Calculated properties

formula & symmetry & case & functional & remark & result & experimental value \\
\hline
tetragonal GeO8SiZr2 & I-4, No. 82 & neutral O vacancy defect (next to 1 Si), 24-atom cell & DFT (PBEsol) & - & mean outward shift of the defect site's first shell of neighbours -0.191 Å; largest shift of a host atom 0.193 Å & - \\
rhombohedral NdY(11-20) surface & R-3m, No. 166 & 3.6 Å film & DFT (PBE) & not the ground state & net moment 2.4 μB per atom & - \\
trigonal Hg7Rb2 & P-3m1, No. 164 & - & LDA (VWN) & - & density of states within about 0.4 eV of the Fermi level 0.352 states/eV per atom & - \\
tetragonal PSnSr & P4/nmm, No. 129 & - & DFT (PBEsol) & doubtful: the average over energy may be far from the value at the Fermi level itself, and can even change the other way & density of states within about 0.4 eV of the Fermi level 0.261 states/eV per atom & - \\
trigonal Ga3InTe4 & P3m1, No. 156 & Pb atom occupying a Ga lattice site (site 1 of 3), 1 in 12 & PBE+D3(BJ) & - & lattice constant a 4.169 Å; lattice constant c 16.82 Å; mean distance from the doped site to its 4 nearest neighbours 2.957 Å; change in volume per atom 2.195 % & - \\
orthorhombic AlAs4In5P2 & Pmm2, No. 25 & - & DFT (PBEsol) & - & calculated band gap 0.2 eV & - \\
orthorhombic C4Si3Ti & Pmm2, No. 25 & neutral Si vacancy defect (site 2 of 2), 32-atom cell & DFT (PBEsol) & doubtful & net spin moment of the cell 2 μB; largest spin moment on one atom 0.215 μB & - \\
cubic AgF6GeK & F-43m, No. 216 & neutral Ge vacancy defect, 36-atom cell, from the pure elements & PBEsol+D3(BJ) & doubtful: it includes the strain energy of another functional's geometry & defect formation energy 9.2 eV & - \\
trigonal NiSeTe(11-20) surface & P3m1, No. 156 & 3.7 Å film & WC & doubtful: the result may owe much to the strain of another method's geometry & electron affinity 4.6 eV & - \\
O2Ti-II & Pbcn, No. 60 & - & DFT (PBEsol) & - & density 4.348 g/cm³; mean distance to the nearest neighbour 1.871 Å; lattice constant a 4.541 Å; lattice constant b 5.498 Å; lattice constant c 4.886 Å; mean distance from Ti to its 6 nearest neighbours 1.967 Å & density = 4.39 g/cm³ (srilankite), a = 4.531, b = 5.501, c = 4.906 Å (powder, on the paper's own axes) \\
tetragonal BW2 & I4/mcm, No. 140 & neutral B vacancy defect, 24-atom cell & DFT-LDA & - & density of states within about 0.4 eV of the Fermi level 0.551 states/eV per atom & - \\
OPb2S & - & 2D slab & DFT (PBEsol) & - & calculated band gap 1.3 eV & - \\
trigonal Hg4Se3Te & P3m1, No. 156 & Ag atom occupying a Hg lattice site (site 1 of 4), 1 in 16 & DFT (PBEsol) & - & substitution energy 0.4 eV & - \\
rhombohedral Bi3O14SbSn4 & R-3m, No. 166 & - & LAK & - & mean electron mass 0.41 electron masses & - \\
monoclinic BiGe2SbTe5(010) surface & Cm, No. 8 & 6.1 Å film & r2SCAN meta-GGA & - & calculated band gap 1.0 eV & - \\
rhombohedral MoSTe & R3m, No. 160 & 2D slab, 4 layers & PBE+D3(BJ) & doubtful & work function 5.8 eV & - \\
orthorhombic Ge2PbSi(100) surface & Pmn2_1, No. 31 & 8.4 Å film & DFT (PBEsol) & - & calculated band gap 0.2 eV & - \\
HfC & P63mc & B substituting for C (5-fold site), 1 in 16 & DFT (PBEsol) & - & lattice constant a 3.791 Å; lattice constant c 9.304 Å; mean distance from the doped site to its 5 nearest neighbours 2.278 Å; change in volume per atom 1.896 % & - \\
3R-S2W & R3m, No. 160 & 2D slab, 2 layers & DFT (PBE) & - & hole mass (harmonic mean over directions) 0.986 m_e & - \\
tetragonal AlGaN4Sc2(110) surface & P4/mmm, No. 123 & 8.7 Å film & SCAN & doubtful: it includes the strain energy of another functional's geometry & surface energy 1.1 J/m² & - \\
monoclinic GeSiZr2 & P2_1/m, No. 11 & - & PET-OMAD-S (machine-learned potential) & - & bulk modulus 131 GPa & - \\
monoclinic AsSSe2Tl3(010) surface & Cm, No. 8 & 4.8 Å film & DFT (PBE) & - & electron affinity 2.6 eV & - \\
monoclinic GeN8Si5 & Pm, No. 6 & neutral N vacancy defect (site 5 of 8), 28-atom cell, from the pure elements & PET-OMat-S (machine-learned potential) & - & defect formation energy 5.0 eV & - \\
CuPt-ordered AlAs2Ga & - & Sn atom occupying a Ga lattice site, 1 in 7 & r2SCAN meta-GGA & - & lattice constant a 4.039 Å; lattice constant c 19.89 Å; mean distance from the doped site to its 4 nearest neighbours 2.647 Å; change in volume per atom 2.667 % & - \\